Calculated properties

1. AlGa2InSb4 (P-42m, No. 111), neutral indium-site vacancy (V_In), calculated in a cell of 32 atoms: HSE06 computed maximum bandgap in the neighbourhood of the Fermi energy 0.473 eV, computed occupied-unoccupied gap 0.000 eV
2. Bi2Se3O10 (C2/c), Co substituting for Bi, 1 in 4: r2SCAN (remark: doubtful) computed maximum bandgap in the neighbourhood of the Fermi energy 1.302 eV
3. 2H-silicon carbide: RS-DDH computed maximum bandgap in the neighbourhood of the Fermi energy 3.302 eV, computed occupied-unoccupied gap 3.302 eV; vs experiment: band gap = 3.33 eV (optical)
4. Cl3N3Ti (P-1, No. 2), sulfur-on-chlorine substitution (S_Cl) (site 2 of 3), 1 out of 12: RS-DDH computed maximum bandgap in the neighbourhood of the Fermi energy 2.919 eV, computed occupied-unoccupied gap 2.919 eV, total spin moment m_s of the cell 1 Bohr magnetons, maximum atom-resolved spin moment 0.620 Bohr magnetons
5. AlAs3Ga3N (Pmm2, No. 25): HISS computed maximum bandgap in the neighbourhood of the Fermi energy 1.004 eV, computed occupied-unoccupied gap 1.004 eV
6. HO2RbS (C2/m, No. 12), fluorine-on-oxygen substitution (F_O) (site 2 of 3), 1 out of 16: r2SCAN computed maximum bandgap in the neighbourhood of the Fermi energy 2.320 eV
7. MnSe4Y2 (I4_1/amd, No. 141), iron-on-manganese substitution (Fe_Mn), 1 out of 4: HSE06 (remark: doubtful) computed maximum bandgap in the neighbourhood of the Fermi energy 1.611 eV, computed occupied-unoccupied gap 1.611 eV
8. InN8Sc5Y2 (R3m, No. 160): TM computed maximum bandgap in the neighbourhood of the Fermi energy 0.288 eV, computed occupied-unoccupied gap 0.288 eV
9. antiperovskite AlCY3, zinc-on-aluminum substitution (Zn_Al), 1 out of 8: r2SCAN0 (remark: doubtful) computed maximum bandgap in the neighbourhood of the Fermi energy 0.561 eV, computed occupied-unoccupied gap 0.561 eV, total spin moment m_s of the cell 5 Bohr magnetons
10. Cu3FrS2 (P-3m1, No. 164), silver-on-copper substitution (Ag_Cu), 1 out of 18: B1WC computed maximum bandgap in the neighbourhood of the Fermi energy 2.735 eV, computed occupied-unoccupied gap 2.735 eV
11. Ba2InO6Ru (Fm-3m, No. 225), phosphorus-on-oxygen substitution (P_O), 1 out of 18: r2SCAN+D3(BJ) (remark: not the ground state) computed maximum bandgap in the neighbourhood of the Fermi energy 0.414 eV, computed occupied-unoccupied gap 0.414 eV
12. triclinic La2O9W2, cadmium-on-tungsten substitution (Cd_W) (6-fold site), 1 out of 4: HISS computed maximum bandgap in the neighbourhood of the Fermi energy 3.139 eV, computed occupied-unoccupied gap 3.139 eV, total spin moment m_s of the cell 4 Bohr magnetons, maximum atom-resolved spin moment 0.894 Bohr magnetons
13. CuGaO8W2 (C2/c, No. 15), neutral oxygen-site vacancy (V_O) (next to 1 Ga and 1 W), calculated in a cell of 48 atoms: r2SCAN+D3(BJ) computed maximum bandgap in the neighbourhood of the Fermi energy 0.719 eV, computed occupied-unoccupied gap 0.719 eV
14. GaAl2P3 (P3m1), neutral P vacancy (next to 3 Al and 1 Ga), 24-atom cell: HSE06+D3(BJ) (remark: doubtful: the k-mesh, or the interpolation on it, may be too coarse) computed maximum bandgap in the neighbourhood of the Fermi energy 1.016 eV, total spin moment m_s of the cell 0.500 Bohr magnetons, maximum atom-resolved spin moment 0.038 Bohr magnetons
15. wurtzite magnesium selenide, sulfur-on-selenium substitution (S_Se), x_S = 6.25%: vdW-DF3-opt1 computed maximum bandgap in the neighbourhood of the Fermi energy 2.605 eV, computed occupied-unoccupied gap 2.605 eV; vs experiment: undoped MgSe (zinc blende, F-43m): band gap = 4.05 eV (300 K)
16. SSeSn2 (R3m, No. 160), neutral tin-site vacancy (V_Sn) (next to 3 S), calculated in a cell of 28 atoms: HSE06 computed maximum bandgap in the neighbourhood of the Fermi energy 0.698 eV, computed occupied-unoccupied gap 0.000 eV
17. BiCrO3 (bismuth chromite) (Pnma, No. 62): SOGGA (remark: not the ground state) computed maximum bandgap in the neighbourhood of the Fermi energy 0.730 eV, computed occupied-unoccupied gap 0.730 eV; vs experiment: BiCrO3 (monoclinic distorted perovskite, C2/c): band gap = 1.4 eV (powder, soft X-ray emission and absorption)
18. chalcopyrite magnesium germanium phosphide, bromine-on-phosphorus substitution (Br_P), 1 out of 16: PBEsol computed maximum bandgap in the neighbourhood of the Fermi energy 0.620 eV, computed occupied-unoccupied gap 0.441 eV; vs experiment: undoped MgGeP2 (sphalerite, F-43m): band gap = 2.0 eV
19. In2N7Sc2Y3 (Imm2, No. 44): SCAN computed maximum bandgap in the neighbourhood of the Fermi energy 1.142 eV, computed occupied-unoccupied gap 1.142 eV
20. Al5As2In3P6 (Pm, No. 6): PBEsol computed maximum bandgap in the neighbourhood of the Fermi energy 1.250 eV, computed occupied-unoccupied gap 1.250 eV
21. Cu2MgS4Si (Pmn2_1, No. 31): HSE12s computed maximum bandgap in the neighbourhood of the Fermi energy 3.322 eV, computed occupied-unoccupied gap 3.322 eV; vs experiment: optical gap = 3.2 eV (at an unstated temperature, by diffuse reflectance)
22. α-Y2Si2O7 (P-1), neutral O vacancy (site 4 of 14), 44-atom cell: r2SCAN+rVV10 computed maximum bandgap in the neighbourhood of the Fermi energy 3.268 eV, computed occupied-unoccupied gap 3.268 eV
23. Al3Ga4InSe8 (P3m1, No. 156): HISS computed maximum bandgap in the neighbourhood of the Fermi energy 1.989 eV, computed occupied-unoccupied gap 1.989 eV
24. AlGa2In3Sb6 (P-4m2, No. 115), thallium-on-indium substitution (Tl_In) (site 2 of 2), 1 out of 6: HSE06 computed maximum bandgap in the neighbourhood of the Fermi energy 0.444 eV, computed occupied-unoccupied gap 0.444 eV
25. Al3As4In (P-4m2, No. 115): HSE06 computed maximum bandgap in the neighbourhood of the Fermi energy 1.823 eV, computed occupied-unoccupied gap 1.823 eV
26. OSe3Te (P1, No. 1): r2SCAN computed maximum bandgap in the neighbourhood of the Fermi energy 1.391 eV, computed occupied-unoccupied gap 1.391 eV
27. CrLiO4Rb (P31c, No. 159), fluorine-on-oxygen substitution (F_O) (5-fold site), x_F = 12.5%: PBEsol+U (remark: doubtful: the run may have ended in a false, metastable or unconverged electronic or spin state) computed maximum bandgap in the neighbourhood of the Fermi energy 2.121 eV, computed occupied-unoccupied gap 0.000 eV
28. hexagonal gadolinium indate, lead-on-indium substitution (Pb_In), 1 out of 6: HSE06 computed maximum bandgap in the neighbourhood of the Fermi energy 1.275 eV, computed occupied-unoccupied gap 0.727 eV, total spin moment m_s of the cell 41 Bohr magnetons, maximum atom-resolved spin moment 6.844 Bohr magnetons
29. MgSc2SnN4 (Pmm2), neutral N vacancy (next to 2 Mg, 2 Sc and 1 Sn), 32-atom cell: HSE06 computed maximum bandgap in the neighbourhood of the Fermi energy 2.049 eV, computed occupied-unoccupied gap 0.000 eV
30. B2GaP2Sb (P3m1, No. 156), germanium-on-phosphorus substitution (Ge_P) (next to 3 B and 1 Ga), 1 out of 8: HSE06 computed maximum bandgap in the neighbourhood of the Fermi energy 0.746 eV, computed occupied-unoccupied gap 0.000 eV
31. Al6GaP7 (R3, No. 146), indium-on-aluminum substitution (In_Al) (site 2 of 2), 1 out of 12: HSE06 computed maximum bandgap in the neighbourhood of the Fermi energy 2.307 eV, computed occupied-unoccupied gap 2.307 eV
32. Cu2GaAlO4 (Imm2): HSE06 computed maximum bandgap in the neighbourhood of the Fermi energy 2.984 eV, computed occupied-unoccupied gap 2.984 eV; vs experiment: CuAl0.5Ga0.5O2 (alloy, R-3m): band gap = 2.84 eV (optical absorption)